First-principles data

HSE06 hybrid DFT predicts that Ge5Si3 in R3m (+2.4% uniaxial strain along [11-20]) has a calculated band gap E_g of 0.84 eV.
HSE06 hybrid DFT gives Cs₂RbRhF₆ in R3̄ a calculated band gap E_g of 4.74 eV.
evGW0@PBEsol gives Ca₂TaNbO₇ in Cm a calculated band gap E_g of 6.78 eV.
HSE06+D3 gives orthorhombic diantimony triselenide in Pnma (biaxially strained by -3% in the (100) plane, cell otherwise fixed) a calculated band gap E_g of 1.17 eV. Experimentally, unstrained Sb2Se3 (orthorhombic, Pnma) has a band gap of 1.2 eV (0 K, approximate).
optB88-vdW predicts that IrGe in P2₁3 has a calculated band gap E_g of 0.00 eV. When IrGe (Pnma) is measured, the band gap is 0 eV (a metal, no gap).
r2SCAN meta-GGA gives Hf₂ZnC in P6₃/mmc a calculated band gap E_g of 0.00 eV.
HSE06 hybrid DFT predicts that Zn3C in R-3m has a calculated band gap E_g of 0.00 eV.
HSE06 hybrid DFT predicts that Ta₂NbSi in Ama2 ((010) biaxial strain, ε = +1%) has a calculated band gap E_g of 0.00 eV.
r²SCANh gives NaCuS in P6₃/mmc a calculated band gap E_g of 1.49 eV.
GW (G0W0@r²SCAN) gives dibarium germanate in I4/mmm (at the lattice parameters of Ba₂SnO₄) a calculated band gap E_g of 3.88 eV.
evGW@r²SCAN predicts that In₆TeS₅ in Cm has a calculated band gap E_g of 1.87 eV.
r2SCAN meta-GGA gives TaNb5Fe2 in I4/mmm a calculated band gap E_g of 0.00 eV.
sX-LDA gives Hg₃Cd₅S₅Se₃ in P3m1 a calculated band gap E_g of 0.54 eV.
LAK gives Sb₃GaN₄ in P3m1 a calculated band gap E_g of 0.00 eV.
MGGAC gives BaRu2O6 in P-31m (on the lattice of CaRu2O6) a calculated band gap E_g of 0.00 eV.
r2SCAN meta-GGA gives Be₂C₃ in Pnnm ([010] axis strained uniaxially by +1.2%) a calculated band gap E_g of 1.29 eV.